How well do first-principles methods describe rutile NiF2 (P42/mnm)?

Density. Calculations give 4.81 g/cm³ with r²SCAN+U, 4.656 g/cm³ with GGA-PBE, 4.908 g/cm³ with GGA-PBEsol and 4.84 g/cm³ with r²SCAN. Experiment gives 4.7 g/cm³ (298 K), 4.82 g/cm³ (rutile) and 4.72 g/cm³ (pycnometry in benzene).

C13. Calculations give 82.7 GPa with GGA-PBE, 75.9 GPa with BLYP, 120 GPa with DFT-LDA, 88.7 GPa with HSE, 101 GPa with r²SCAN+D3, 71 GPa with revPBE, 102 GPa with r²SCAN+rVV10, 72.5 GPa with BEEF-vdW, 83.9 GPa with B3LYP, 99 GPa with GGA-PBEsol, 99.4 GPa with r²SCAN0, 92.5 GPa with AM05, 98.3 GPa with r²SCAN and 89.5 GPa with PBE0. Experiment gives 90.9 GPa (300 K, ultrasonic pulse superposition).

C12. Calculations give 106 GPa with PBE0, 96.5 GPa with GGA-PBE, 116 GPa with vdW-DF3-opt2, 106 GPa with AM05, 91.4 GPa with PBE+U, 142 GPa with DFT-LDA, 105 GPa with HSE, 121 GPa with r²SCANh, 115 GPa with GGA-PBEsol, 88.8 GPa with BLYP, 114 GPa with vdW-DF-cx, 120 GPa with r²SCAN, 88.3 GPa with BEEF-vdW and 114 GPa with rVV10. Measurements give 110.4 GPa (300 K, ultrasonic pulse superposition).